DFT results

Formula  Space group  System  Theory  Calculated electronic band gap [eV]  observed
orthorhombic strontium plumbate  Pnma  start: r²SCAN  GW (G₀W₀@r2SCAN)  1.57  band gap 1.76 eV (optical)